Simulation summary

[PBE+D3(BJ)] α-stannous oxide: lattice constant a = 3.838 Å, lattice constant c = 4.748 Å, density = 6.396 g/cm³, mean distance to the nearest neighbour = 2.243 Å, shortest distance from Sn to its first shell of neighbours = 2.243 Å, longest distance from Sn to its first shell of neighbours = 2.243 Å; vs lab value: a = 3.79, c = 4.83 Å (romarchite), density 6.446 g/cm³ (tetragonal)
[DFT (PBEsol)] L11 PtPd, P = 3 GPa: lattice constant a = 2.740 Å, lattice constant c = 13.48 Å, density = 17.14 g/cm³, mean distance to the nearest neighbour = 2.740 Å, mean distance from the Pt site to its 12 nearest neighbours = 2.744 Å
[r2SCAN meta-GGA] Sr3Hf2ZrO9 (P4/mmm): lattice constant a = 4.120 Å, lattice constant c = 12.36 Å, density = 6.765 g/cm³, mean distance to the nearest neighbour = 2.226 Å, shortest distance from Hf to its first shell of neighbours = 2.049 Å, longest distance from Hf to its first shell of neighbours = 2.060 Å
[DFT (PBEsol)] Cs2ClBr (P4/mmm), +3% biaxial strain in the (001) plane: lattice constant a = 6.054 Å, lattice constant c = 4.106 Å, density = 4.206 g/cm³, mean distance to the nearest neighbour = 3.658 Å, shortest distance from Cl to its first shell of neighbours = 3.658 Å, longest distance from Cl to its first shell of neighbours = 3.658 Å
[r2SCAN meta-GGA] LiBiHfZrO6 (F-43m), P = 9 GPa: lattice constant a = 8.051 Å, density = 7.404 g/cm³, mean distance to the nearest neighbour = 2.173 Å, mean distance from the Zr site to its 6 nearest neighbours = 2.023 Å
[DFT (PBEsol)] Mn-Au compound MnAu (C2/m), -0.5% biaxial strain parallel to (100): lattice constant a = 4.856 Å, lattice constant b = 2.919 Å, density = 13.50 g/cm³, mean distance to the nearest neighbour = 2.730 Å, shortest distance from Au to its first shell of neighbours = 2.730 Å, longest distance from Au to its first shell of neighbours = 2.919 Å
[DFT (PBEsol)] lead bismuth selenide (Pb7Bi4Se13) (C2/m), +0.5% [100] uniaxial strain: lattice constant a = 14.07 Å, lattice constant b = 4.198 Å, lattice constant c = 23.40 Å, density = 8.017 g/cm³, mean distance to the nearest neighbour = 2.891 Å, shortest distance from Se to its first shell of neighbours = 2.775 Å; vs lab value: Pb7Bi4Se13 (C2/m): a = 13.991, b = 4.262, c = 23.432 Å (300 K, on the paper's own axes); unstrained Pb7Bi4Se13 (monoclinic, C2/m): density 8.06 g/cm³ (single crystal, 100 K, X-ray density)
[r2SCAN meta-GGA] indium aluminum arsenide (In5AlAs6) (Cm): lattice constant a = 22.17 Å, lattice constant b = 4.268 Å, lattice constant c = 7.390 Å, density = 5.292 g/cm³, mean distance to the nearest neighbour = 2.578 Å, β of the conventional cell = 109.5 °
[DFT (PBEsol)] Co-Cu compound CoCu (P63/mmc), +0.8% [1-100] uniaxial strain: lattice constant a = 2.468 Å, lattice constant c = 8.316 Å, density = 9.327 g/cm³, mean distance to the nearest neighbour = 2.447 Å, shortest distance from Co to its first shell of neighbours = 2.447 Å, longest distance from Co to its first shell of neighbours = 2.519 Å
[DFT (PBE)] α-Al2O3 (R-3c): lattice constant a = 4.808 Å, lattice constant c = 13.12 Å, density = 3.868 g/cm³, mean distance to the nearest neighbour = 1.874 Å, shortest distance from O to its first shell of neighbours = 1.874 Å, longest distance from O to its first shell of neighbours = 1.991 Å; vs lab value: a = 4.759 Å (α (corundum)), density 3.9 g/cm³ (corundum, sapphire)
[DFT (PBEsol)] ordered Sc0.4Ga0.2Al0.4N (Imm2): lattice constant a = 3.238 Å, lattice constant b = 16.55 Å, lattice constant c = 4.506 Å, density = 3.903 g/cm³, mean distance to the nearest neighbour = 1.945 Å
[r2SCAN meta-GGA] GeSi5N8 (Pm), -3% biaxial strain in the (010) plane: lattice constant a = 7.433 Å, lattice constant b = 2.975 Å, lattice constant c = 7.452 Å, density = 3.775 g/cm³, mean distance to the nearest neighbour = 1.706 Å, shortest distance from Si to its first shell of neighbours = 1.684 Å
[PBE+U] Gd3Si2S8Br (C2/c): lattice constant a = 15.84 Å, lattice constant b = 7.578 Å, lattice constant c = 10.84 Å, β of the conventional cell = 100.4 °; vs lab value: a = 15.565, b = 7.508, c = 10.745 Å (crystal structure determination, on the paper's own axes)
[PBE+D3(BJ)] In4SSeTe4 (C2/m), at 4 GPa: lattice constant a = 18.03 Å, lattice constant b = 4.065 Å, lattice constant c = 7.026 Å, density = 7.028 g/cm³, mean distance to the nearest neighbour = 2.834 Å, mean distance from the In site to its 6 nearest neighbours = 2.852 Å
[DFT (PBE)] vanadium copper arsenide (V4CuAs) (P4/mcc): lattice constant a = 5.736 Å, lattice constant c = 5.032 Å
[DFT (PBE)] Mn6RuPtN2 (P4/mmm), -1% biaxial strain in the (110) plane (remark: doubtful): lattice constant a = 3.880 Å, lattice constant c = 7.677 Å, density = 9.395 g/cm³, mean distance to the nearest neighbour = 2.079 Å, shortest distance from N to its first shell of neighbours = 1.913 Å, longest distance from N to its first shell of neighbours = 1.945 Å
[DFT (PBE)] chromium nickel arsenide (CrNiAs) (P-62m): lattice constant a = 6.216 Å, lattice constant c = 3.623 Å, density = 7.627 g/cm³, mean distance to the nearest neighbour = 2.412 Å; vs lab value: a = 6.102, c = 3.654 Å (diffraction)
[DFT (PBE)] tantalum cobalt sulfide (Ta9Co2S6) (P-62m), +1.5% biaxial strain parallel to (0001): lattice constant a = 10.43 Å, lattice constant c = 3.304 Å, density = 10.34 g/cm³, mean distance to the nearest neighbour = 2.470 Å, shortest distance from Ta to its first shell of neighbours = 2.425 Å, longest distance from Ta to its first shell of neighbours = 2.559 Å
[PBE+D3(BJ)] VSSe (P-6m2), -2% biaxial strain parallel to (0001): lattice constant a = 3.151 Å, lattice constant c = 12.04 Å, density = 5.197 g/cm³, mean distance to the nearest neighbour = 2.398 Å, shortest distance from S to its first shell of neighbours = 2.346 Å, longest distance from S to its first shell of neighbours = 2.346 Å
[DFT (PBE)] BaZrO2 (R3m), -1% uniaxial strain along [0001]: lattice constant a = 3.750 Å, lattice constant c = 20.54 Å, density = 5.189 g/cm³, mean distance to the nearest neighbour = 2.181 Å, shortest distance from Ba to its first shell of neighbours = 2.627 Å, longest distance from Ba to its first shell of neighbours = 2.627 Å
[DFT (PBEsol)] LuAlO3 (LuAP) (R3c): lattice constant a = 5.219 Å, lattice constant c = 12.75 Å, density = 8.282 g/cm³, mean distance to the nearest neighbour = 1.939 Å, shortest distance from Lu to its first shell of neighbours = 2.186 Å; vs lab value: LuAlO3 (perovskite, Pnma): density 8.34 g/cm³ (single crystal)
[PBE+D3(BJ)] Ti4S7Te (Pm), +1% biaxial strain in the (001) plane: lattice constant a = 5.868 Å, lattice constant b = 3.326 Å, lattice constant c = 12.03 Å, density = 3.843 g/cm³, mean distance to the nearest neighbour = 2.428 Å, shortest distance from Ti to its first shell of neighbours = 2.346 Å
[PBE+U] rubidium cadmium vanadium oxide (RbCd4VO7) (P63mc): lattice constant a = 6.618 Å, lattice constant c = 10.59 Å
[DFT (PBE)] ScTaO4 (scandium tantalate) (P-4m2): lattice constant a = 3.514 Å, lattice constant c = 5.247 Å, density = 7.428 g/cm³, mean distance to the nearest neighbour = 2.019 Å